First-principles data

Calculations on TiCo2Hg [Fm-3m] with DFT-r2SCAN yield an average volume per atom of 13.5 Å^3/atom.
Calculations on CuAu-I-type Ga2SbAs with PBE+D3(BJ) yield an average volume per atom of 26.1 Å^3/atom.
With rigid-ion Morse (force field), we obtain for Ni3ZnO4 [Pm-3m, No. 221] (remark: not the ground state) an average volume per atom of 9.2 Å^3/atom.
Calculations on YScNb2O8 [P2] with MACE-MPA-0+D3(BJ) (machine-learned potential) yield an average volume per atom of 12.2 Å^3/atom.
With RPBE, we obtain for TiSnSrBaO6 [F-43m, No. 216] an average volume per atom of 13.8 Å^3/atom.
With PET-OMAD-S (machine-learned potential), we obtain for MgVSbO6 [Cm] an average volume per atom of 11.7 Å^3/atom.
Calculations on TiZr2HfO8 [I-42m, No. 121] with DFT-PBEsol yield an average volume per atom of 10.8 Å^3/atom.
With DFT-PBE, we obtain for InCuS2 [P6_3/mmc, No. 194] an average volume per atom of 23.6 Å^3/atom. As measured, InCuS2 (I-42d) has a volume of 21.20 Å³/atom (diffraction).
Calculations on B4 ZnO with DFT-r2SCAN yield an average volume per atom of 11.8 Å^3/atom. Measurements on it find a volume of 11.80 Å³/atom (diffraction).
With DFT-PBE, we obtain for IrRh3 [Pmm2, No. 25] an average volume per atom of 14.2 Å^3/atom.
With PET-OMat-S (machine-learned potential), we obtain for Fe2KAs2 [I4/mmm, No. 139] an average volume per atom of 20.0 Å^3/atom.
Calculations on LiAgBiNbO6 [R3] with DFT-PBE yield an average volume per atom of 12.9 Å^3/atom.